DFT results

When EuRhGaAl3 [Pmma] is calculated with PBE+U, the formation energy is -0.59 eV per atom.
We ran LDA on Sn2C3Si3 [R3m] and found that its formation energy is 0.40 eV per atom.
When Zr2PbO3 [P-6m2] is calculated with r2SCAN (remark: doubtful: it includes the strain energy of another functional's geometry), the formation energy is -2.32 eV per atom.
When ScCu2 [I4/mmm] is calculated with PET-OMat-S (machine-learned potential), the formation energy is -0.26 eV per atom.
When Pb2HfZrO6 [I4/m] is calculated with PBEsol, the formation energy is -2.61 eV per atom.
We ran r2SCAN on CdBe4Se5 [I-4m2] (remark: doubtful: it includes the strain energy of another functional's geometry) and found that its formation energy is -0.85 eV per atom.
When Pb2SSe [R-3m] is calculated with PBEsol (remark: doubtful: it includes the strain energy of another functional's geometry), the formation energy is -0.60 eV per atom.
When Re2SSeTe2 [P3m1] is calculated with LDA, the formation energy is 0.04 eV per atom.
When TaNbC2 [P-3m1] is calculated with LDA (remark: doubtful: it includes the strain energy of another functional's geometry), the formation energy is -0.67 eV per atom.
We ran PBE on platinum monosilicide [P63/mmc] and found that its formation energy is -0.58 eV per atom. Experimentally, PtSi (Pnma) has a formation enthalpy of -120 kJ/mol (298.15 K).
We ran rev-vdW-DF2 on WTiTe4 [P-6m2] and found that its formation energy is -0.32 eV per atom.
We ran PBEsol on hafnium zirconate [Cmmm] and found that its formation energy is -3.56 eV per atom.
We ran PBE on FeIrPt2 [Fm-3m] and found that its formation energy is 0.17 eV per atom.
We ran PBE on Hf3MoN2 [Cc] and found that its formation energy is -1.06 eV per atom.
When Ti3Nb3Al2C4 [P3m1] is calculated with PBEsol, the formation energy is -0.76 eV per atom.
We ran revTPSS on CoPtAl2 [P4/mmm] (remark: doubtful: it includes the strain energy of another functional's geometry) and found that its formation energy is -0.76 eV per atom.
We ran LDA on NbZrGe2O8 [Pmm2] (remark: doubtful: it includes the strain energy of another functional's geometry) and found that its formation energy is -2.53 eV per atom.
When rubidium hexafluoroplatinate(IV) [P-3m1] is calculated with PET-MAD-S 1.6+D3(BJ) (machine-learned potential), the formation energy is -2.43 eV per atom.
We ran PBE on Cs4HFBr2 [Cmmm] and found that its formation energy is -1.58 eV per atom.
We ran optB86b-vdW on ZnSnS2 [P4mm] (remark: doubtful: it includes the strain energy of another functional's geometry) and found that its formation energy is -0.42 eV per atom.
When yttrium orthoscandate [P3m1] is calculated with PBE, the formation energy is -3.47 eV per atom.
When W2TaN3 [P-6m2] is calculated with PBE (remark: doubtful: it includes the strain energy of another functional's geometry), the formation energy is -0.41 eV per atom.
When Nb4VN5 [I4/mmm] is calculated with PET-OMat-S (machine-learned potential), the formation energy is -0.95 eV per atom.
When Li4AgI5 [R-3m] is calculated with PET-MAD-S 1.6 (machine-learned potential), the formation energy is -1.28 eV per atom.
We ran MACE-MPA-0+D3(BJ) (machine-learned potential) on BiSbSe2Te [R3m] and found that its formation energy is -0.29 eV per atom.
When L10 iron platinum [P4/mmm] is calculated with PBEsol, the formation energy is -0.21 eV per atom. Measurements on it find a formation enthalpy of -45.9 kJ/mol (give or take 0.02).
We ran PBEsol on KTlAl2F8 [Cmmm] and found that its formation energy is -3.18 eV per atom.
We ran RPBE on SrRh2 [Fd-3m] and found that its formation energy is -0.30 eV per atom.
When Si2CGe [Pmm2] is calculated with rev-vdW-DF2, the formation energy is 0.38 eV per atom.
We ran rev-vdW-DF2 on Y10Ge3Si3 [P-62m] (remark: doubtful: it includes the strain energy of another functional's geometry) and found that its formation energy is -0.81 eV per atom.
When AgLu2Ge2 [P4/mbm] is calculated with PBEsol, the formation energy is -0.70 eV per atom.
We ran MACE-MPA-0+D3(BJ) (machine-learned potential) on CdSnO2 [P21/m] and found that its formation energy is -1.28 eV per atom.